We ran GGA-PBE on cubic AgW [Pm3̄m] and found that its D_calc is 14.59 g cm⁻³, its average nearest-neighbor distance is 2.784 angstrom, its lattice parameter a is 3.214 angstrom and its mean Ag-site bond distance (CN = 8) is 2.784 angstrom. We ran MACE-MPA-0 (machine-learned potential) on tetragonal Ta₃TiVC₅ [I4mm] and found that its second-order elastic constant C44 is 180.6 GPa. When PbTiO3 (P4mm) is measured, the density is 7.96 g/cm³. When orthorhombic PbTiO₃ [Amm2] is calculated with GGA-PBE, the D_calc is 7.755 g cm⁻³, the average nearest-neighbor distance is 1.985 angstrom, the lattice parameter a is 3.909 angstrom, the unit cell dimension b is 5.686 angstrom, the c is 5.839 angstrom and the mean Ti-site bond distance (CN = 6) is 2.027 angstrom. Experimentally, Mg2SiO4 (Pnma) at ambient pressure has a volume of 10.37 Å³/atom (295 K, diffraction). We ran rigid-ion Morse (force field) on tetragonal Mg₂SiO₄ [I4/mmm] (external pressure of 2.5 GPa) and found that its volume per atom is 9.4 Å³/atom. When InGaO3 (P63/mmc) is measured, the volume is 11.42 Å³/atom (diffraction). We ran GGA-PBE on rhombohedral InGaO₃ [R3̄] and found that its volume per atom is 11.5 Å³/atom. We ran GGA-PBEsol on NiAgPt2 [R-3m] (on the lattice of NiAgCu2) (remark: doubtful) and found that its average DOS within approximately ±0.2 eV of the Fermi level is 1.023 states/eV per atom. We ran GGA-PBEsol on a sheet of Sn3S4Se2 and found that its directional harmonic mean hole mass ⟨1/m_h*⟩⁻¹ is 0.467 m_0. We ran GGA-PBE on monoclinic TiV₂NbO₈ [Pm] (+2% biaxial (010) strain at constant perpendicular cell length) and found that its average DOS within approximately ±0.4 eV of the Fermi level is 0.325 states/eV per atom, its spin polarisation near the Fermi level is 90.01 % and its maximum local spin moment is 1.519 μ_B. When rhombohedral In₂ClBr [R3̄m] is calculated with WC, the second-order elastic constant C33 is 24.74 GPa, the second-order elastic constant C44 is 14.24 GPa, the ν (Hill average) is 0.384, the longitudinal sound velocity v_l (polycrystalline) is 2.681 km/s, the transverse acoustic velocity v_T in polycrystalline form is 1.162 km/s and the θ_D from elastic constants is 122.3 K. We ran GGA-PBE on orthorhombic Na₄SSe [Amm2] (fixed Ag₄SSe cell) and found that its directional harmonic mean hole mass ⟨1/m_h*⟩⁻¹ is 0.603 m_0. We ran vdW-DF on monoclinic HgSiO₃ [C2/m] and found that its calculated direct gap E_g,dir is 1.032 eV. We ran PET-OMAD-S (machine-learned potential) on orthorhombic La₂Sc₃N₅ [Immm] and found that its bulk modulus is 142 GPa. When rhodochrosite (MnCO3) [R-3c] is calculated with r2SCAN meta-GGA, the transverse acoustic velocity v_T in polycrystalline form is 3.562 km/s and the θ_D from elastic constants is 547.2 K. We ran GGA-PBE on trigonal Ga₃AsSb₂ [P3m1] (ε = +3.6% along [11̄00], all other strain components zero) and found that its calculated band-gap energy is 0.00 eV. We ran GGA-PBE on monoclinic PtNi₃GeSi₃ [Pm] and found that its average DOS within approximately ±0.2 eV of the Fermi level is 0.288 states/eV per atom. We ran r2SCANh on rhombohedral SrPbPI [R3m] and found that its calculated band-gap energy is 2.19 eV. Experiment gives unstrained GaP (zincblende, F-43m) a band gap of 2.35 eV (0 K). We ran GW (G0W0 from PBE) on rhombohedral GaP [R3̄m] ((0001) plane strained biaxially by -1.5%) and found that its calculated band-gap energy is 1.10 eV. When scheelite-type NaO₄I is calculated with optB88-vdW, the conduction-band effective mass is 0.51 m_0. We ran GW (G0W0 from PBE) on trigonal SnSi₄C₅ [P3m1] ((0001) plane strained biaxially by +1.5%) and found that its calculated band-gap energy is 1.70 eV. When a sheet of GeP is calculated with PW91, the directional harmonic mean hole mass ⟨1/m_h*⟩⁻¹ is 0.441 m_0. We ran GGA-PBEsol on tetragonal Ca₂TiVO₆ [P4/mmm] and found that its D_calc is 4.161 g cm⁻³, its average nearest-neighbor distance is 2.048 angstrom, its lattice parameter a is 3.796 angstrom, its c is 7.614 angstrom and its mean V-site bond distance (CN = 6) is 1.891 angstrom. We ran PET-OMat-S (machine-learned potential) on trigonal TaCrN₂ [P3m1] and found that its frequency of the lowest Γ-point optical mode (negative values denote imaginary frequencies) is 112.0 cm^-1. When monoclinic LaLuTa₂O₈ [P2] (fixed YLuTa₂O₈ cell) is calculated with GGA-PBEsol, the conduction-band effective mass is 1.70 m_0. When HfIr2NiSi4 [Pm] is calculated with PW91 (remark: doubtful: it includes the strain energy of another functional's geometry), the E_form is -0.40 eV/atom.